First-principles data

At the r2SCAN+D3(BJ) level, BaCu2O2 (I4_1/amd) (+4.5% shear strain between [001] and [100]) (remark: without LO-TO splitting) shows a highest phonon wavenumber at q = 0 (without LO–TO splitting) of 617 1/cm.

At the PBEsol level, W5Au (Cmmm) shows a lowest zone-center optical phonon frequency (negative if imaginary) of 20.77 1/cm.

At the PBEsol on HSE06 bands with spin–orbit coupling level, wurtzite MgTe (P63mc) (+3% biaxial strain in the (0001) plane) shows an isotropic average of the electron mobility at room temperature of 374.5 cm2/V·s, an average electron mobility in the strained plane at room temperature of 383.1 cm2/V·s, an out-of-plane component of the electron mobility μn under in-plane strain (300 K) of 357.1 cm2/V·s, a hole mobility at room temperature averaged over x, y and z of 52.56 cm2/V·s, an average hole mobility in the strained plane at room temperature of 31.97 cm2/V·s and a 300 K hole mobility in the direction normal to the strained plane of 93.73 cm2/V·s.

Experimentally, TiRh (phase not stated) has a band gap of 0 eV (a metal, no gap). At the r2SCAN+SOC level, TiRh (Cmcm) shows a theoretical band gap of 0.0 eV.

According to r²SCAN, ordered In0.75Ga0.25P (Amm2) has a mean atomic volume of 26 Å^3/atom.

According to PBEsol, CdHgSSe (P3m1) has a polycrystalline shear modulus in the Voigt-Reuss-Hill approximation of 15.12 GPa, an E_VRH of 41.58 GPa, an elastic stiffness c11 of 76.46 GPa, an elastic stiffness c12 of 48.07 GPa, an elastic stiffness c13 of 40.63 GPa and an elastic stiffness c33 of 87.48 GPa.

At the PBEsol level, BaCaCuAl (R3m) shows a heat of formation of -0.1 eV per atom.

According to r²SCAN, Ti2NbIn (P4/mmm) has an in-plane ρλ product of 8.305 10⁻¹⁶ Ω m² and a ρ0λ along c of 20.41 10⁻¹⁶ Ω m².

According to optB88-vdW, Ga2Se2S (Cm) (remark: doubtful: it includes the strain energy of another functional's geometry) has a mixing energy relative to Ga2S3 and Ga2Se3 in the Cm structure of 6.199 meV atom⁻¹.

According to CAM-B3LYP, MgZrIrAl (F-43m) (on the lattice of MgZrIrIn) has a lowest zone-center optical phonon frequency (negative if imaginary) of 120.8 1/cm.

In the lab, La2O3 (P-3m1) shows a highest zone-centre phonon of 408 cm⁻¹ (single crystal, Raman spectroscopy). According to r²SCAN, lanthanum oxide (La2O3) (Pnma) (remark: without LO-TO splitting) has a highest phonon wavenumber at q = 0 (without LO–TO splitting) of 534 1/cm.

At the PET-MAD-S 1.6 (machine-learned potential) level, Cu2ZnSiS2Te2 (C2) (-0.75% biaxial strain in the (001) plane) shows an energy difference ΔE with respect to the unstrained lattice of 0.793 meV atom⁻¹ and an average in-plane normal stress (+ tensile, − compressive) of -0.784 GPa.

At the r2SCAN+D3(BJ)-ATM level, KSr2Nb3O10 (P4/mmm) (remark: without LO-TO splitting) shows a highest phonon wavenumber at q = 0 (without LO–TO splitting) of 950 1/cm.

At the WC level, YAgS2 (P2/m) shows a hole eff. mass (directional harmonic avg.) of 0.391 m0.

At the PBEsol level, RbSnGaF6 (P1) (remark: doubtful) shows a hole eff. mass (directional harmonic avg.) of 2.419 m0.

At the r2SCAN+SOC level, Sn2PbSi (P-6m2) (on the lattice of Sn2GeSi) shows a near-Fermi-level density of states (DOS, window half-width ≈ 0.2 eV) of 0.178 states/eV per atom.

According to PBEsol, CaAg3Ga2 (Cmmm) has a lowest zone-center optical phonon frequency (negative if imaginary) of 48.09 1/cm, an electron-phonon coupling parameter of 0.512 and a conduction-electron mean free path at room temperature of 8.481 nm.

According to MACE-MPA-0+D3(BJ) (machine-learned potential), HfSnPt2Se8 (P2/m) (-1.2% uniaxial strain along [100]) (remark: without LO-TO splitting) has a highest phonon wavenumber at q = 0 (without LO–TO splitting) of 230 1/cm.

According to SCAN, ordered Cs0.75Rb1.25S (Pm) has an electron effective mass m* of 0.34 m0.

According to r²SCAN, Y2AgSi (Amm2) has a cell length a of 4.248 Å, a unit-cell edge length b of 4.113 Å, a cell parameter along the c axis of 10.90 Å, a ρ of 5.469 g cm⁻³ and a mean nearest-neighbour distance of 2.875 Å.

At the HSE12s+SOC level, Hg3STe2 (P3m1) (remark: doubtful: the k-points may have missed a band edge, or a crossing of bands) shows a theoretical band gap of 0.4 eV.

At the PBEsol level, NaSr2AcTe3Se (Pm) shows a polycrystalline longitudinal sound velocity of 3.453 km s⁻¹, a transverse sound velocity vt of the polycrystalline aggregate of 1.968 km s⁻¹ and a Debye characteristic temperature from elastic data of 200.7 K.

According to r²SCAN, RbCd4P2Sb (R-3m) (on the lattice of RbCd4P2As) has a mean nearest-neighbour distance of 2.713 Å and an average of the 6 shortest interatomic distances from the Sb site of 2.880 Å.

According to PET-OMAD-S+D3(BJ) (machine-learned potential), tungsten thiotetrachloride (WSCl4) (P-1) has a lowest zone-center optical phonon frequency (negative if imaginary) of 47.52 1/cm.